First-principles data

HSE06+D3(BJ) gives lutetium oxyiodide (P4/nmm) (using the NpOI cell parameters) a calculated direct band gap of 4.185 eV. HSE06@PBE gives Zn₄TeSSe₂ (Cm) (-1.2% [010] uniaxial strain) a calculated direct band gap of 1.700 eV. M05-2X gives C₆H₂Br₄ (P2₁/c) a calculated direct band gap of 7.100 eV. MS1 predicts that C₇H₉N (Fdd2) has a calculated direct band gap of 4.510 eV. PBEsol gives Ba2HfGeO6 (P4/mmm) a calculated direct band gap of 1.836 eV. TM gives gamma-tellurium dioxide (P2₁2₁2₁) (+4.5% [010]/[100] shear strain) a calculated direct band gap of 3.389 eV. In experiments on unstrained TeO2 (alpha-TeO2 (paratellurite), P41212), the smallest direct gap is 3.79 eV (powder, diffuse reflectance spectroscopy). r2SCAN gives KTlCdSnSe₄ (I222) a calculated direct band gap of 2.293 eV. r2SCAN predicts that InGaMgO₄ (R3m) has a calculated direct band gap of 2.893 eV. PBEsol gives Sr₂ZrHfO₆ (C2/m) a calculated direct band gap of 3.814 eV. AM05+U gives Pb₄MgS₂Se₃ (R-3m) a calculated direct band gap of 0.369 eV. r2SCAN gives ZnAl₂SnN₄ (Pm) ((001) biaxial strain, ε∥ = +2%, ε⊥ = 0) a calculated direct band gap of 1.095 eV. LDA gives C₈H₂₀Cu₂I₂N₄S₄ (P-1) ((010) biaxial strain, ε∥ = +1.5%, ε⊥ = 0) a calculated direct band gap of 2.067 eV. HSE06 gives CsMg₂Hg₂As₃ (Pmmm) a calculated direct band gap of 0.615 eV. SCAN gives Pb2CdBr6 (P-31m) a calculated direct band gap of 3.106 eV. r²SCAN+D3(BJ) predicts that tetrafluoromethane phase II (at 1.5 GPa) has a calculated direct band gap of 10.86 eV. PBEsol+D3 predicts that Ga₂Al₄P₃Sb₃ (P-4m2) (-3.6% (001) biaxial strain) has a calculated direct band gap of 0.488 eV. DD-r²SCANH gives PbAt2 (R-3m) a calculated direct band gap of 2.519 eV. WC predicts that Zr₄Au₄AlGa₃ (P-43m) (+1% [001] uniaxial strain) has a calculated direct band gap of 0.520 eV. HSE06+D3 gives C10H10Br6IN2P (C2/m) a calculated direct band gap of 1.872 eV. evGW0@r²SCAN predicts that TFE (P2₁/c) has a calculated direct band gap of 9.216 eV. GW (G0W0@r²SCAN) predicts that C₁₀H₁₀Cl₂CdN₆O₂ (P-1) has a calculated direct band gap of 5.330 eV. HSE06 gives SnBi2HfO6 (R3) a calculated direct band gap of 2.989 eV. HSE06+D3 predicts that C₈H₆O₄S₂W (P-1) (at 3 GPa) has a calculated direct band gap of 2.322 eV and a hole eff. mass (directional harmonic avg.) of 3.121 m₀. HSE06+D3(BJ) predicts that C₁₀H₁₆N₂O₂ (P-1) (at 1 GPa) has a calculated direct band gap of 4.164 eV.